Compound, Symmetry, System, Functional, Remark, Theoretical Eg [eV], experimental value
rhombohedral Al7P2As3Sb2, "R3m, #160", "biaxial ε∥ = -1.5%, (10-10) plane", HSE06, -, 0.74, -
Cu3AsS4, Pmn21, +0.5% biaxial strain in the (100) plane, BEEF-vdW, doubtful: the gap is so narrow that the bands may be crossed or inverted, 0.02, unstrained Cu3AsS4 (Pmn21): band gap 1.24 eV